KYS₂ in R3̄m by DFT (LDA) -> mean atomic volume 24.0 Å^3/atom; vs observed: volume = 25.54 Å³/atom (293 K, diffraction)
GaAs, (001)-plane biaxial strain: +1.5%, cell clamped out of plane by Tersoff (force field) -> elastic strain energy 5.258 meV/atom, direction-averaged in-plane stress σ_ip (positive for tension) 2.404 GPa